First-principles data

crystal, space group, system, functional, computed band gap [eV], experiment
NiPS3, C2/m, -, r2SCAN0, 4.1, "optical gap = 1.8 eV (roughly, the onset of absorption above weak d–d peaks, between 10 and 400 K, by spectroscopic ellipsometry, on a single crystal)"
ordered Sr0.5Ca0.5F2, P4/mmm, -, HSE06@PBE, 8.9, -
HfTi2Mo3N6, P3m1, +0.8% biaxial strain parallel to (0001), PBEsol, 0.0, -
WMo3S4Te4, Pm, -, GW (G₀W₀@PBEsol), 0.9, -
InAl3PAs3, Pm, -2.4% [001] uniaxial strain, PBE0, 2.6, -
Al8P7Sb, Cm, -, PBE, 0.6, -
SrCl2, P42/mnm, on the lattice of CaCl2, HSE06@PBE, 7.1, unstrained SrCl2 (Fm-3m): band gap = 7.5 eV
4H-carborundum, P6_3mc, +1% biaxial strain parallel to (0001), GW (G₀W₀@PBE), 3.1, "unstrained SiC (4H, P63mc): band gap = 3.2 eV (indirect)"
gallium monosulfide, P-6m2, at the lattice parameters of GaSe, HSE06@PBE, 1.6, unstrained GaS (β): band gap = 2.5 eV (indirect)
CuAu-ordered Ga0.5Al0.5As, -, +2% [001] uniaxial strain, HSE06@PBE, 1.8, -
2H-copper aluminum dioxide, -, -, PBEsol+D3, 2.0, -
PbB2SiO6, R-3, on the lattice of PbB2GeO6, r²SCAN, 4.8, -
In2GaAlN4, Fmm2, -, B3LYP, 2.3, -
MgCdZnTe3, P3m1, -, HSE06@PBE, 1.7, -
Sr2SnTiO6, P4/mmm, at 12 GPa, GLLB-SC, 5.5, -
GaInNSb, P3m1, P = 0.5 GPa, LDA, 0.0, -